Benchmark for CB4Cl6O (R3m)

### Lattice constant a
| source | value | notes |
|---|---|---|
| lab | 11.15 Å | 292 K, diffraction |
| HSE06+D3 | 11.22 Å | calculated |
| r2SCAN+D3(BJ) | 10.9 Å | calculated |
| r2SCAN+rVV10 | 10.78 Å | calculated |

### Volume
| source | value | notes |
|---|---|---|
| lab | 22.69 Å³/atom | 292 K, diffraction |
| PET-MAD-S 1.6+D3(BJ) (machine-learned potential) | 21.33 Å³/atom | calculated |
| vdW-DF2 | 21.77 Å³/atom | calculated |
| r2SCAN+D3(BJ)-ATM | 21.51 Å³/atom | calculated |
| r2SCAN+D3(BJ) | 21.32 Å³/atom | calculated |
| HSE06+D3 | 23.04 Å³/atom | calculated |
| rev-vdW-DF2 | 21.01 Å³/atom | calculated |
| r2SCAN+D4 | 21.49 Å³/atom | calculated |
| HSE06+D3(BJ) | 21.65 Å³/atom | calculated |
| SevenNet-0+D3(BJ) (machine-learned potential) | 21.4 Å³/atom | calculated |
| rVV10 | 20.8 Å³/atom | calculated |
| PET-OMat-S+D3(BJ) (machine-learned potential) | 21.93 Å³/atom | calculated |
| DFT (LDA) | 19.25 Å³/atom | calculated |
| SevenNet-l3i5+D3(BJ) (machine-learned potential) | 22.53 Å³/atom | calculated |
| r2SCAN+rVV10 | 20.66 Å³/atom | calculated |

### Lattice constant c
| source | value | notes |
|---|---|---|
| lab | 7.586 Å | 292 K, diffraction |
| HSE06+D3 | 7.609 Å | calculated |
| r2SCAN+D3(BJ) | 7.462 Å | calculated |
| r2SCAN+rVV10 | 7.395 Å | calculated |